With rVV10, we obtain for tetradymite-type Bi₂SeTe₂ a B0 of 35 GPa. In the lab, Bi2SeTe2 (alloy, R-3m) shows a bulk modulus of 38.3 GPa (synchrotron powder diffraction).

Calculations on Sc₄Pd₃ in R-3m with HSE06 yield a B0 of 95 GPa.